DFT results

Task: estimate the DFT-LDA result for Nb4P2O [P-6m2, No. 187].
Answer: density of states within about 0.2 eV of the Fermi level 0.459 states/eV per atom

Task: estimate the optB88-vdW result for AlGa2P2As [P3m1, No. 156].
Answer: mean electron effective mass 0.11 electron masses

Q: What does PET-MAD-S 1.6 (machine-learned potential) give for VSiC2 [P3m1]?
A: The formation energy is -0.11 eV per atom.

Experimentally, unstrained C (Fd-3m) has a volume of 5.67 Å³/atom (293 K, diffraction).
Task: estimate the SCC-DFTB (tight binding) result for carbon (C) [Fd-3m, No. 227] ((001) in-plane biaxial strain of +3.6%).
Answer: volume 6.0 Å³ per atom

Task: estimate the DFT-LDA result for GeC11 [P-6m2, No. 187].
Answer: density of states within about 0.4 eV of the Fermi level 0.035 states/eV per atom

Q: What does MACE-MPA-0 (machine-learned potential) give for Fe6LiGe3Si [R3m, No. 160]?
A: The formation energy is -0.19 eV per atom.

Q: What does GFN1-xTB (tight binding) give for SnSi2Ge3 [Cc, No. 9] ((001) in-plane biaxial strain of -1.5%)?
A: The volume is 23.9 Å³ per atom.

Experimentally, unstrained Zn (hcp, P63/mmc) has a highest zone-centre phonon of 4.57 THz (80 K, Γ3+ mode).
Task: estimate the DFT (r2SCAN) result for hcp zinc ((11-20) in-plane biaxial strain of +2.25%) (remark: without LO-TO splitting).
Answer: highest zone-center phonon frequency 133 cm⁻¹

Q: What does PET-OMat-S (machine-learned potential) give for CrMo5Ti2N8 [P3m1, No. 156] ((0001) in-plane biaxial strain of +2%)?
A: The energy relative to the unstrained cell is 13.63 meV/atom and the mean in-plane stress, positive in tension is 10.70 GPa.

Task: estimate the DFT (PBE) result for MgB2TiO6 [R-3, No. 148] (remark: without LO-TO splitting).
Answer: highest zone-center phonon frequency 1178 cm⁻¹

Task: estimate the DFT (r2SCAN) result for Al3YLa2O9 [P-3m1, No. 164] (under uniaxial strain of +1.6% in the [11-20] direction, other dimensions fixed).
Answer: mean electron effective mass 0.54 electron masses

Task: estimate the DFT (PBEsol) result for a 2D sheet of GeSc2Te4 (+1.6% uniaxial strain along the shortest lattice vector).
Answer: ionization potential 5.32 eV

Q: What does PET-OMat-S (machine-learned potential) give for TiNb2Si6 [C222]?
A: The shear modulus (Hill average) is 117.7 GPa, the Young's modulus (Hill average) is 283.9 GPa, the Poisson's ratio (Hill average) is 0.206, the longitudinal speed of sound in a polycrystal is 7.912 km/s, the transverse speed of sound in a polycrystal is 4.813 km/s and the elastic Debye temperature is 647.6 K.

As measured, TlAgSe2 (P-31m) has a volume of 28.01 Å³/atom (diffraction).
Task: estimate the DFT (PBEsol) result for TlAgSe2 [I-42d, No. 122].
Answer: volume 28.4 Å³ per atom

Q: What does rev-vdW-DF2 give for Sn3SO6 [Cmcm, No. 63]?
A: The volume is 17.0 Å³ per atom.

Task: estimate the PET-MAD-S 1.6 (machine-learned potential) result for AlGa2InSb2As2 [Cm, No. 8] (at 1 GPa).
Answer: volume 26.8 Å³ per atom

As measured, MgSiN2 (Pna21) has a smallest direct gap of 6.35 eV (film, optical transmittance).
Q: What does PBE+D3(BJ) give for MgSiN2 [R3m]?
A: The calculated smallest direct gap is 1.606 eV.

Q: What does DFT (PBE) give for lutetium niobate (LuNbO4) [P-4m2, No. 115] (remark: doubtful)?
A: The mean electron effective mass is 0.63 electron masses.

Task: estimate the DFT (r2SCAN) result for Hf2CN [R-3m, No. 166].
Answer: density of states within about 0.2 eV of the Fermi level 0.207 states/eV per atom and mean Fermi velocity 9.717 10⁵ m/s

Task: estimate the DFT (r2SCAN) result for Ni3La7 [P6_3mc, No. 186].
Answer: density of states within about 0.4 eV of the Fermi level 1.023 states/eV per atom

Q: What does LAK give for ordered Hg0.5Zn0.5Se [P3m1, No. 156]?
A: The volume is 27.4 Å³ per atom.

Task: estimate the DFT (PBEsol) result for GaInNAs [R3m, No. 160].
Answer: formation energy -0.11 eV per atom

Task: estimate the DFT (PBEsol) result for ordered In0.5Ga0.5As [Cm, No. 8] (under uniaxial strain of +1.6% in the [010] direction, other dimensions fixed).
Answer: energy relative to the unstrained cell 1.828 meV/atom and uniaxial stress, positive in tension 1.574 GPa

Q: What does SevenNet-0 (machine-learned potential) give for Ga2Cs2SO3 [R-3m, No. 166]?
A: The elastic constant C44 is 14.26 GPa, the Poisson's ratio (Hill average) is 0.331, the longitudinal speed of sound in a polycrystal is 4.406 km/s, the transverse speed of sound in a polycrystal is 2.213 km/s and the elastic Debye temperature is 261.2 K.

Q: What does DFT (PBE) give for SnTiBa2O6 [P4/mmm, No. 123] ((001) in-plane biaxial strain of -2%)?
A: The strain normal to the (001) plane is 1.497 %.

Task: estimate the DFT (r2SCAN) result for HfZrPb2O6 [Pmm2, No. 25] ((001) in-plane biaxial strain of -2%).
Answer: energy relative to the unstrained cell 8.680 meV/atom and mean in-plane stress, positive in tension -4.503 GPa

Q: What does DFT (PBE) give for ordered CoGe0.25Si0.75 [Pm, No. 6]?
A: The formation energy is -0.42 eV per atom.

Experimentally, unstrained CdSnO3 (Pnma) has a band gap of 3.0 eV (powder).
Task: estimate the PBE0@PBE result for cadmium metastannate (CdSnO3) [C2/m, No. 12] ((100) in-plane biaxial strain of -2.4%).
Answer: calculated smallest direct gap 2.895 eV

Q: What does HSE06@PBE give for AlB2P2Sb [P3m1, No. 156] (at 2.5 GPa)?
A: The calculated smallest direct gap is 1.350 eV.

Task: estimate the HSE06@PBE result for tetragonal ZrOS [P4/nmm] (+1.5% biaxial strain in the (001) plane, other dimensions held).
Answer: calculated band gap 2.02 eV

Task: estimate the DFT (PBE) result for a sheet of Ge2PBr (+1.2% biaxial strain in its plane).
Answer: electron affinity 4.48 eV

Q: What does r2SCAN+rVV10 give for MoHfCN [R3m, No. 160] (remark: doubtful: it includes the strain energy of another functional's geometry)?
A: The formation energy is -0.96 eV per atom.